DFT results

* TlLaSe2 [Pmmn]: HSEsol volume 30.8 Å³ per atom
* PdIF [Pc]: rev-vdW-DF2 volume 20.8 Å³ per atom
* K4LiInSn3 [Cc, monoclinic]: PBE volume 38.0 Å³ per atom
* Tb2PdSi3 [Fmmm, orthorhombic]: PBE volume 19.7 Å³ per atom
* Fe5Rh3O12 [P1, triclinic]: r2SCAN volume 10.3 Å³ per atom
* K3FeCl5 [C2/c, monoclinic]: r2SCAN+U+rVV10 volume 25.2 Å³ per atom
* TiNbAl2 [P4/mmm, tetragonal]: r2SCAN volume 16.3 Å³ per atom
* KTl4CuS3 [Cm, monoclinic]: r2SCAN+rVV10 volume 28.8 Å³ per atom
* YMgAg2 [Fm-3m, cubic], non-spin-polarized: r2SCAN volume 21.1 Å³ per atom
* Li5Sn [P6/mmm, hexagonal]: r2SCAN volume 18.2 Å³ per atom
* Ge4AsTe5 [Imm2, orthorhombic]: r2SCAN+rVV10 volume 26.6 Å³ per atom
* RbP2N3S [Pma2, orthorhombic]: r2SCAN+rVV10 volume 15.7 Å³ per atom
* Cs6AgSbTe [Imm2, orthorhombic]: r2SCAN+rVV10 volume 58.3 Å³ per atom
* AgInGeSe4 [I-4, tetragonal]: HSE06+D3 volume 25.0 Å³ per atom
* Li4RhOsO6 [C2/m, monoclinic]: r2SCAN volume 8.9 Å³ per atom
* spodiosite-type Ca2CrO4Cl: r2SCAN+U volume 15.2 Å³ per atom [measured: volume 15.31 Å³/atom (diffraction)]
* WMn2 [Fd-3m, cubic]: PBE volume 12.4 Å³ per atom
* SrCo2B2 [I4/mmm, tetragonal]: r2SCAN volume 13.6 Å³ per atom
* U3Pt3Sn4 [I-43d, cubic]: PBE volume 23.1 Å³ per atom
* K2NaSbS3 [Cmc2_1, orthorhombic]: r2SCAN volume 30.2 Å³ per atom
* CaMg3 [Pm-3m, cubic], non-spin-polarized: PBE volume 27.2 Å³ per atom
* (C2NCl3)2(Cl2) [C2/m]: r2SCAN+D4 volume 25.2 Å³ per atom
* Li2Y3CuGe3 [Amm2, orthorhombic]: PBEsol volume 19.1 Å³ per atom
* SrMg2As2 [P-3m1, trigonal], non-spin-polarized: r2SCAN volume 25.0 Å³ per atom